Calculated properties

Crystal  Symmetry  System  Method  Result  observed
Ga6PAs5  P-4m2, No. 115  neutral Ga monovacancy (site 1 of 3), 24-atom host supercell  hybrid DFT (HSE06)  computed widest gap near the Fermi level 1.186 eV; computed gap between filled and empty levels 0.000 eV  -
SrNb2V2O11  Cm, No. 8  Hf dopant on a vanadium site (site 1 of 2), 1/4 substitution  hybrid DFT (HSE06)  computed widest gap near the Fermi level 2.520 eV; computed gap between filled and empty levels 2.520 eV; net spin moment of the cell 1 μB  undoped SrNb2V2O11 (Cm): band gap 2.01 eV (powder, UV-vis diffuse reflectance)
cotunnite-type CaF2  -  neutral F monovacancy (4-fold site), 24-atom host supercell  hybrid DFT (HSE06)  computed widest gap near the Fermi level 6.564 eV; computed gap between filled and empty levels 1.698 eV; net spin moment of the cell 1 μB; largest spin moment on one atom 0.043 μB  undoped CaF2 (Fm-3m): band gap 11.6 eV (band edge from absorption shoulder above the 11.2 eV exciton peak, VUV optical spectroscopy)
Ga4AlBP6  P3m1  neutral Al-on-B antisite, 48-atom cell  r2SCANh  computed widest gap near the Fermi level 1.400 eV; computed gap between filled and empty levels 1.400 eV  -